First-principles data

When alpha-tungsten diphosphide is calculated with PBEsol, the density is 9.421 g/cm³, the mean distance to the nearest neighbour is 2.378 Å, the lattice constant a is 8.460 Å, the lattice constant b is 3.149 Å, the lattice constant c is 7.453 Å and the β of the conventional cell is 119.2 °. When it is measured, the density is 9.3 g/cm³ (α) and a = 8.49, b = 3.162, c = 7.456 Å (alpha, monoclinic OsGe2-type, single crystal, single-crystal X-ray diffraction, on the paper's own axes).